{"compound": "Pt6Mn5Fe", "space_group": "C2/m", "system": "on the lattice of Ni6Mn5Fe", "method": "HSE06 hybrid DFT", "remark": "doubtful: it relaxed to a cell whose proportions differ from the given one's by over 8%", "DOS near EF (about ±0.4 eV) [states/eV per atom]": 0.249, "spin polarization ratio near the Fermi energy [%]": -9.53, "maximum local spin moment [μ_B]": 4.093}
{"compound": "zinc cyanamide", "space_group": "P6_3/mmc", "method": "r2SCAN meta-GGA", "average volume per atom [Å³/atom]": 10.6, "expt.": "ZnCN2 (I-42d): volume = 13.16 Å³/atom (293 K, diffraction)"}